{"compound": "Cu2Bi", "space_group": "P63/mmc", "system": "at 6 GPa", "method": "DFT-PBE", "V/N [A^3/atom]": 17}
{"compound": "ordered In₀.₅Ga₀.₅Bi", "space_group": "R3m, No. 160", "method": "DFT-PBE", "V/N [A^3/atom]": 37}
{"compound": "RuCo₂NiSi₈", "space_group": "C2/m, No. 12", "method": "GFN1-xTB (tight binding)", "V/N [A^3/atom]": 15}
{"compound": "ZrTi₂GeO₈", "space_group": "P2, No. 3", "system": "under uniaxial strain of +3% in the [010] direction", "method": "DFT-PBE", "V/N [A^3/atom]": 12}
{"compound": "InGa₃B₄O₁₂", "space_group": "R32, No. 155", "method": "MACE-MPA-0 (machine-learned potential)", "V/N [A^3/atom]": 10}
{"compound": "α-PbO2-type GeO₂", "method": "DFT-PBE", "V/N [A^3/atom]": 10, "experimental value": "GeO2 (P42/mnm): volume 9.22 Å³/atom (diffraction)"}
{"compound": "hexagonal NiSe", "system": "-2% (112̄0) biaxial strain", "method": "PET-MAD-S 1.6 (machine-learned potential)", "V/N [A^3/atom]": 15, "experimental value": "unstrained NiSe (P63/mmc): volume 15.51 Å³/atom (diffraction)"}
{"compound": "KTaO3", "space_group": "Pm-3m", "system": "-1.2% biaxial strain in the (001) plane", "method": "DFT-PBEsol", "V/N [A^3/atom]": 12, "experimental value": "unstrained KTaO3 (Pm-3m): volume 12.69 Å³/atom (298 K, diffraction)"}
{"compound": "HfTiIr2Si4", "space_group": "Pm", "system": "+2% biaxial strain in the (001) plane", "method": "PET-MAD-S 1.6 (machine-learned potential)", "V/N [A^3/atom]": 15}
{"compound": "W₂MoO₉", "space_group": "Cmmm, No. 65", "system": "+1.5% (100) biaxial strain", "method": "DFT-PBEsol", "V/N [A^3/atom]": 15}
{"compound": "Ti₂RuAlO₆", "space_group": "C2/m, No. 12", "system": "P = 12 GPa", "method": "PET-OMat-S (machine-learned potential)", "V/N [A^3/atom]": 11}
{"compound": "GaIn4P5", "space_group": "Imm2", "system": "at 0.5 GPa", "method": "MACE-MPA-0 (machine-learned potential)", "V/N [A^3/atom]": 25}
{"compound": "BiRuSc2O6", "space_group": "R3", "system": "at 5 GPa", "method": "PET-OMat-S (machine-learned potential)", "V/N [A^3/atom]": 12}
{"compound": "ordered CaTe₀.₇₅Se₀.₂₅", "space_group": "Pm3̄m, No. 221", "method": "DFT (LDA)", "V/N [A^3/atom]": 29}
{"compound": "CaAuAs", "space_group": "P6₃/mmc, No. 194", "system": "+2% (101̄0) biaxial strain", "method": "DFT (r2SCAN)", "V/N [A^3/atom]": 23}
{"compound": "RuNi₃Ge₂Si₂", "space_group": "Pm, No. 6", "method": "PET-OMat-S (machine-learned potential)", "V/N [A^3/atom]": 13}
{"compound": "MgCd5S3Te3", "space_group": "Pm", "system": "+3.6% biaxial strain in the (001) plane", "method": "DFT-PBE", "V/N [A^3/atom]": 31}
{"compound": "ErNi₄Ge₁₂", "space_group": "Im3̄, No. 204", "method": "DFT-PBE", "V/N [A^3/atom]": 17}
{"compound": "AuAg₁₂In₃", "space_group": "Pmmm, No. 47", "system": "under uniaxial strain of +1.6% in the [010] direction", "method": "DFT-PBEsol", "V/N [A^3/atom]": 18}
{"compound": "LaH2F", "space_group": "P6/mmm", "system": "-3% uniaxial strain along [11-20]", "method": "DFT (r2SCAN)", "V/N [A^3/atom]": 17}
{"compound": "Pb6Cd2S3Se5", "space_group": "Pm", "method": "PET-OMAD-S (machine-learned potential)", "V/N [A^3/atom]": 26}
{"compound": "ordered Sn₀.₅Ge₀.₅", "space_group": "P3m1, No. 156", "system": "-1.2% (0001) biaxial strain", "method": "DFT-PBEsol", "V/N [A^3/atom]": 28}
{"compound": "Si₅CGe₄", "space_group": "Imm2, No. 44", "system": "+0.5% (001) biaxial strain", "method": "MACE-MPA-0 (machine-learned potential)", "V/N [A^3/atom]": 19}
{"compound": "Ti5C2N3", "space_group": "R-3m", "method": "DFT-PBEsol", "V/N [A^3/atom]": 10}